Calculated properties

Al₂GaIn₃N₆(010) surface (Cm), 14.9-Å-thick slab
functional: DFT (PBEsol)
calculated Eg^dir: 0.822 eV

wurtzite AlN(112̄0) surface, 6.3-Å-thick slab
functional: r²SCAN+D4
calculated Eg^dir: 3.393 eV
measured: bulk AlN (P63mc): band gap 6.1 eV

FeGa₃ (P4₂/mnm)
functional: revPBE
calculated Eg^dir: 0.670 eV

O₅Ta₂(110) surface (Cmmm), 11.1-Å-thick slab
functional: DFT (PBE)
calculated Eg^dir: 2.978 eV
measured: bulk O5Ta2 (Amm2): band gap 4.0 eV (powder, diffuse reflectance)

MgO₄Zn₃ (Amm2)
functional: GLLB-SC
calculated Eg^dir: 3.213 eV
measured: MgO4Zn3 (alloy, P63mc): band gap 3.83 eV (film, optical absorption)

wurtzite ZnO (P63mc), (10-10) surface, 11.4 Å film
functional: HSE06@PBE
calculated Eg^dir: 2.515 eV
measured: bulk ZnO (P63mc): band gap 3.3 eV (298 K)

hexagonal CdSe(101̄0) surface, 11.4-Å-thick slab
functional: hybrid DFT (HSE06)
calculated Eg^dir: 2.032 eV
measured: bulk CdSe (P63mc): band gap 1.7 eV (300 K)

AgTe₂Y (P4̄2₁m)
functional: DFT (PBEsol)
calculated Eg^dir: 0.836 eV

LiCuS (P42/mmc)
functional: HSE06+D4
calculated Eg^dir: 1.816 eV

beta-HgS (F-43m), (110) surface, 10.4 Å film
functional: DFT (PBEsol)
calculated Eg^dir: 0.465 eV
measured: HgS (F-43m): optical gap 0.54 eV (film, absorption edge from transmission and reflection)

NaS₂Y(112̄0) surface (R3̄m), 9.8-Å-thick slab
functional: HSE06@PBE
calculated Eg^dir: 3.038 eV

GaAlAs2 (C2)
functional: PBE0@PBE
calculated Eg^dir: 2.248 eV